Calculated properties

GGA-PBE predicts that Ga₅InP₅As [P3m1] (+1% uniaxial strain parallel to [0001]) has a lowest zone-center optical phonon frequency (negative if imaginary) of 42.12 cm⁻¹.
RPBE predicts that Pb3Si [P3m1] has a cell volume per atom of 38.2 A^3/atom.
GGA-PBE gives a 2D sheet of VNb₂Mo₃S₁₂ (+3% in-plane biaxial strain) a density of states within about 0.2 eV of the Fermi energy of 0.428 states/eV per atom, a strain energy per atom of 23.91 meV/atom and a mean in-plane 2D stress (positive = tensile) of 3.976 N/m.
RPBE gives cubic diamond (C) a cell volume per atom of 5.8 A^3/atom. In experiments on it, the volume is 5.67 Å³/atom (diffraction).